* (10-10)-oriented Ti2CO surface (R-3m), slab thickness = 3.5 Å: GGA-PBEsol mean distance to the nearest neighbour 1.976 Å, distance between the film's outermost nuclei 4.189 Å, shortest distance between two atoms 1.880 Å
* VNbO4 (P21): HSE largest spin moment on one atom 1.483 μB
* Mg2BaP2 (P-3m1), Ag replacing Mg, 1 out of 12: TPSS (remark: doubtful: it includes the strain energy of another functional's geometry) substitution energy 2.22 eV
* TiN: GGA-PBEsol density of states within about 0.4 eV of the Fermi level 0.402 states/eV per atom
* Ta2O5 (Pmmn): GGA-PBEsol formation energy -2.88 eV/atom [observed: Ta2O5 (phase not stated): formation enthalpy -486 kcal/mol (298 K)]
* CaC2 (I4/mmm): r²SCAN lattice constant a 3.866 Å, lattice constant c 6.393 Å [observed: a = 3.87, c = 6.37 Å (C11 tetragonal)]
* MnS (R-3m), Cu replacing Mn, 1 out of 14: PBEsol+U net spin moment of the cell 4 μB, largest spin moment on one atom 4.477 μB
* (0001)-oriented Pb3Ba surface (R-3m), slab thickness = 22.9 Å: GGA-PBEsol density of states within about 0.2 eV of the Fermi level 0.508 states/eV per atom
* TiZr2HfN4 (P2/m), S replacing N (next to 2 Hf, 1 Ti and 3 Zr), doped with 12.5% sulfur: r2SCAN+SOC density of states within about 0.4 eV of the Fermi level 0.322 states/eV per atom
* NiRuSi4 (C2/m): GGA-PBE lattice constant a 12.56 Å, lattice constant b 3.841 Å, lattice constant c 7.011 Å, density 5.369 g/cm³, mean distance to the nearest neighbour 2.347 Å, β of the conventional cell 95.41 °
* (110)-oriented B2 RuTi surface (Pm-3m), slab thickness = 10.8 Å: vdW-DF-cx work function 4.63 eV
* epsilon-InSe (P-6m2), sheet, 3 layers: LDA electron affinity 4.82 eV [observed: InSe (layered, R3m): electron affinity 4.45 eV (few layers)]
* Zr2NiZnAl2 (C2/m), (010) surface, 3.8 Å film: vdW-DF-C09 density of states within about 0.2 eV of the Fermi level 0.981 states/eV per atom
* ZnMgCdO3 (Cm): MACE-MPA-0 (machine-learned potential) shear modulus (Hill average) 30.85 GPa, Young's modulus (Hill average) 84.21 GPa, highest zone-centre vibration of the computed cell 540.2 cm⁻¹, energy of mixing from CdZn2O3 and CdMg2O3 in the Cm structure -4.605 meV/atom, Poisson's ratio (Hill average) 0.365, longitudinal speed of sound in a polycrystal 5.354 km/s
* LiGaS2 (I-42d), (110) surface, 4.0 Å film: GGA-PBE ionization potential 6.46 eV
* BeGeAsP (I2_12_12_1): PET-MAD-S 1.6 (machine-learned potential) shear modulus (Hill average) 56.32 GPa, Young's modulus (Hill average) 135.4 GPa, highest zone-centre vibration of the computed cell 564.1 cm⁻¹, Poisson's ratio (Hill average) 0.202, longitudinal speed of sound in a polycrystal 6.020 km/s, transverse speed of sound in a polycrystal 3.679 km/s